Calculations on the indium(III) antimonide-I(110) surface (9.2 Å thick) with PBEsol yield a mean NN distance of 2.813 Å, a film thickness measured between the outermost atomic centers of 7.551 Å and a shortest interatomic distance of 2.801 Å.
Calculations on Sn3ZnO4 (space group Pmm2, orthorhombic) with LDA yield a calculated energy band gap of 0.61 eV.
With HSEsol, we obtain for a free-standing 2D crystal of InSbSe2Te (remark: doubtful) an ionisation energy of 5.60 eV.
With r2SCAN, we obtain for Pd substituting for Cu (site 1 of 3) in Ag3Cu3AlSn (space group Pm) (1 in 12) a ΔE_sub of -0.96 eV.
With PBE+D3(BJ), we obtain for a neutral vacancy on the S sublattice (VS) (next to 3 Hf) in ordered Hf0.5Zr0.5S2 (space group P-3m1, trigonal) (24-atom host supercell) (remark: doubtful: the moment doesn't fit the electron count, so bands are partly filled on this k-mesh) a total spin moment per cell of 1.431 Bohr magnetons and a max. atomic spin moment m_s of 0.208 Bohr magnetons.
With PBE, we obtain for TaNbO5 (space group P21/m, monoclinic) a cell volume per atom of 14.2 Å3/atom.
With PBE, we obtain for a substitutional Hg impurity at the Al site (HgAl) in ordered Ga0.5Al0.5Sb (space group Cm, monoclinic) (biaxial ε_∥ = -1.5% on (11-20), doping level 1/8) (remark: doubtful) a total spin moment per cell of 0.153 Bohr magnetons and a max. atomic spin moment m_s of 0.013 Bohr magnetons.
Calculations on a (10-10) film of GaN (about 14 Å thick, with In for the outermost Ga) with HSE06@PBE yield a calculated smallest valence-to-conduction band gap at the same k-point of 1.580 eV.
Calculations on the (11-20) surface of LuThAl6 (space group P-6m2) (6.3 Å film) with PBEsol yield a surface energy of 1.53 J/m2.
With PBEsol, we obtain for the (110) surface of HfBiZn (space group P4/mmm) (4.6 Å film) (remark: doubtful: the cells may differ in a second way, such as a distortion that only some of them made, so their differences needn't come from the stated change) an electron work function of 4.53 eV.
Calculations on TaWCN (space group Pmm2, orthorhombic) with LDA yield a density of electronic states g(E) within roughly 0.4 eV on either side of the Fermi level of 0.106 states/eV per atom.
Calculations on Ca12Bi2PSb3O3 (space group Fmm2, orthorhombic) with PBEsol yield an average distance between P and its 9 nearest neighbours of 3.126 Å.
Calculations on B2 cobalt monoaluminide (space group Pm-3m, cubic) with PBEsol yield a density of electronic states g(E) within roughly 0.2 eV on either side of the Fermi level of 0.455 states/eV per atom and an average Fermi velocity of 3.103 10⁵ m/s.
Calculations on 1T-titanium(IV) selenide with PBE+D3(BJ) yield an a-axis length of 3.481 Å, a c-axis lattice parameter of 5.857 Å, a crystal density of 5.559 g/cm^3, a mean NN distance of 2.541 Å and an average layer spacing d_avg of 5.857 Å. Measurements on it find a = 3.533 Å and a density of 5.26 g/cm³ (hexagonal).
With rVV10, we obtain for the (001) surface of Ta (space group Im-3m) (11.5 Å film) a density of electronic states g(E) within roughly 0.2 eV on either side of the Fermi level of 1.019 states/eV per atom.
With SevenNet-0 (machine-learned potential), we obtain for nickel monoxide (space group Fm-3m, cubic) a cell volume per atom of 9.4 Å3/atom. Experiment gives it a volume of 9.11 Å³/atom (diffraction).
With PBE+D3(BJ), we obtain for 2H-niobium disulphide (space group P63/mmc, hexagonal) an a-axis length of 3.302 Å, a c-axis lattice parameter of 11.87 Å, a crystal density of 4.652 g/cm^3, a mean NN distance of 2.464 Å and an average layer spacing d_avg of 5.936 Å. As measured, NbS2 (P63/mmc) has a = 3.33, c = 11.95 Å (X-ray diffraction) and a density of 4.41 g/cm³ (hexagonal).
With PBEsol, we obtain for the BaFe2OS2(100) surface (space group Pmmn, orthorhombic) (5.8 Å thick) a CBM depth below vacuum of 3.59 eV.
Calculations on a neutral vacancy on the Y sublattice (VY) in Y2CeH9 (space group P-3m1, trigonal) (36-atom simulation cell, with respect to the elemental phases) with PBEsol yield an E_form of 3.34 eV.
Calculations on Cu2ScInW4O16 (space group C2) with PBE (remark: doubtful: it includes the strain energy of another functional's geometry) yield an energy of mixing ΔE_mix (reference states: CuInW2O8 and CuScW2O8, both in space group C2/c) of 0.452 meV per atom.
Calculations on the (100) surface of Zr3Ti2N5 (space group C2/m) (10.6 Å film) with PBEsol yield a calculated energy band gap of 0.00 eV.
With WC, we obtain for the Ti2NbN3(110) surface (space group I4/mmm, tetragonal) (8.6 Å thick) (remark: doubtful: it includes the strain energy of another functional's geometry) a surface energy of 1.40 J/m2.
Calculations on the TiCo2Mn(110) surface (space group Fm-3m, cubic) (6.0 Å thick) with r2SCAN (remark: doubtful) yield a density of electronic states g(E) within roughly 0.2 eV on either side of the Fermi level of 0.651 states/eV per atom, a spin polarization near the Fermi level of -17.16 % and a max. atomic spin moment m_s of 3.623 Bohr magnetons.
Calculations on a neutral vacancy on the Mo sublattice (VMo) in TiMoN2 (space group P-3m1, trigonal) (36-atom simulation cell, with respect to the elemental phases) with PET-OMat-S (machine-learned potential) yield an E_form of 1.30 eV.
With r2SCAN, we obtain for Zn substituting for Al (next to 9 Al and 3 Co) in MoCoAl10 (space group R-3) (2.5% Zn) a density of electronic states g(E) within roughly 0.4 eV on either side of the Fermi level of 0.420 states/eV per atom.
Calculations on Mg3CdZn4O8 (space group R-3m) with PBEsol (remark: doubtful) yield an orientationally averaged effective hole mass (harmonic average) of 0.673 m_0.
Calculations on a substitutional Sn impurity at the Al site (SnAl) (site 2 of 4) in ordered AlSe0.75S0.25 (space group P3m1, trigonal) (substituted fraction x = 1/16) with r2SCAN+D3(BJ)-ATM (remark: doubtful) yield a ΔE_sub of 2.03 eV.
With PET-OMat-S (machine-learned potential), we obtain for the (100) surface of ZrTi5N6 (space group C2/m) (6.4 Å film) a surface energy of 1.30 J/m2.
With CHGNet 0.3.0+D3(BJ) (machine-learned potential), we obtain for SnSSe (space group C2/m, monoclinic) a cell volume per atom of 23.5 Å3/atom.
Calculations on a substitutional N impurity at the C site (NC) (site 1 of 2) in Si5C3Ge2 (space group I-4m2, tetragonal) (doped with 16.7% nitrogen) with PBEsol yield a density of electronic states g(E) within roughly 0.4 eV on either side of the Fermi level of 0.227 states/eV per atom.
Calculations on a free-standing 2D crystal of Hf3Se5Te (space group Cm, monoclinic) (2 layers thick) with optB86b-vdW (remark: doubtful) yield an electron work function of 5.14 eV.
Calculations on α-cristobalite germanium oxide (space group P41212, tetragonal) with PBEsol yield an a-axis length of 4.954 Å, a c-axis lattice parameter of 7.210 Å, a crystal density of 3.928 g/cm^3, a mean NN distance of 1.770 Å and a shortest interatomic distance of 1.770 Å. As measured, it has a = 4.99, c = 7.06 Å (α-cristobalite type). As measured, GeO2 (α) has a density of 6.239 g/cm³.